We ran HSE06 on alpha-Ti [P63/mmc] (+1.2% biaxial strain in the (10-10) plane) (remark: without LO-TO splitting) and found that its top optical phonon is 179 cm-1.

We ran PBEsol on Ca2 La1 S3 [P-3m1, no. 164] and found that its lowest optical phonon at the zone centre (negative if imaginary) is 106.8 cm⁻¹.

We ran r²SCAN on N1 Ni2 Si2 Sr1 [I4/mmm, no. 139] (+1% uniaxial strain along [100]) and found that its density of states within about 0.2 eV of the Fermi level is 0.328 states/eV per atom, its energy relative to the unstrained cell is 0.541 meV/atom and its uniaxial stress, positive in tension is 1.277 GPa.

When As4 Mo2 Ta1 W1 [Amm2, no. 38] is calculated with TPSS, the density of states within about 0.2 eV of the Fermi level is 0.413 states/eV per atom.

When NaBeP [P-6m2] is calculated with HSE06 (remark: without LO-TO splitting), the top optical phonon is 673 cm-1.

When Ag1 Ge1 P1 [R3m, no. 160] is calculated with PBEsol, the volume is 21.6 Å³/atom.

We ran r²SCAN on NiCuSn4 [P4/mmm] (+1.2% shear strain between [110] and [001]) and found that its mean distance to the nearest neighbour is 2.718 Å, its shortest distance from Cu to its first shell of neighbours is 2.753 Å and its longest distance from Cu to its first shell of neighbours is 2.770 Å.

When C1 Hf2 N2 Ti1 [I4mm, no. 107] is calculated with TM, the energy of formation is -1.60 eV/atom.

When NiCu3 [Pmmm] is calculated with r²SCAN, the density of states within about 0.2 eV of the Fermi level is 0.488 states/eV per atom, the mean Fermi velocity is 5.051 10⁵ m/s, the shear modulus (Hill average) is 62.62 GPa, the Young's modulus (Hill average) is 168.2 GPa, the Poisson's ratio (Hill average) is 0.343 and the longitudinal speed of sound in a polycrystal is 5.319 km/s.

When tantala [Cmmm, no. 65] is calculated with HSE06, the calculated smallest direct gap is 4.288 eV. In experiments on Ta2O5 (Amm2), the band gap is 4.0 eV (powder, diffuse reflectance).

We ran r²SCAN+rVV10 on B7N2P4As [R3m] and found that its calculated band gap is 0.71 eV.

When Al10 Mo1 Nb1 [P312, no. 149] is calculated with PET-OMat-S (machine-learned potential), the shear modulus (Hill average) is 90.24 GPa, the Young's modulus (Hill average) is 212.8 GPa, the elastic constant C11 is 211.7 GPa, the elastic constant C12 is 47.40 GPa, the elastic constant C13 is 62.41 GPa and the elastic constant C33 is 228.5 GPa.

We ran PET-OMAD-S+D3(BJ) (machine-learned potential) on As4 Ga3 In1 [Amm2, no. 38] and found that its volume is 23.3 Å³/atom.

When chalcopyrite zinc tin arsenide [I-42d, no. 122] (-0.8% uniaxial strain along [001]) is calculated with HSE06 (remark: without LO-TO splitting), the top optical phonon is 236 cm-1.

When CsOsF6 [R-3] (-1.5% uniaxial strain along [1-100]) is calculated with PBEsol (remark: without LO-TO splitting), the top optical phonon is 663 cm-1.

We ran WC on Cs2 I4 Se1 [I4/mmm, no. 139] (+2.4% biaxial strain in the (001) plane, other dimensions held) and found that its energy relative to the unstrained cell is 2.163 meV/atom and its mean in-plane stress, positive in tension is 0.314 GPa.

When Ba2LaTaSe6 [R-3] is calculated with r²SCAN+D3(BJ)-ATM (remark: without LO-TO splitting), the top optical phonon is 254 cm-1.

When La1 Sc1 Se2 [R3m, no. 160] is calculated with PBEsol, the resistivity times mean free path, ρλ (along c) is 40.91 10⁻¹⁶ Ω m², the Poisson's ratio (Hill average) is 0.268, the longitudinal speed of sound in a polycrystal is 4.781 km/s, the transverse speed of sound in a polycrystal is 2.690 km/s and the elastic Debye temperature is 311.5 K.

We ran LAK on Hf5 Sc1 [P-62m, no. 189] and found that its energy of formation is -0.01 eV/atom.

We ran BLYP+D3(BJ) on S2 Se1 Zn3 [I-4m2, no. 119] (-0.5% biaxial strain in the (100) plane) and found that its volume is 20.9 Å³/atom.

We ran PBEsol on Mg1 Se3 Te1 Zn3 [Pm, no. 6] (on the lattice of CdZn3TeSe3) (remark: without LO-TO splitting) and found that its top optical phonon is 294 cm-1.

When magnesium niobate [C2/m, no. 12] is calculated with HSE12s+SOC (remark: doubtful: the cells may differ in a second way, such as a distortion that only some of them made, so their differences needn't come from the stated change), the calculated smallest direct gap is 5.960 eV. When MgNb2O6 (Pbcn) is measured, the optical gap is 4.2 eV (single crystal, 15 K, optical absorption edge).

When Ba4 Pt1 [Pm-3m, no. 221] is calculated with SG4, the energy of formation is -0.31 eV/atom.

We ran PBEsol on stannite Cu2ZnGeS4 [I-42m] (+1.6% uniaxial strain along [001]) and found that its lowest optical phonon at the zone centre (negative if imaginary) is 81.36 cm⁻¹.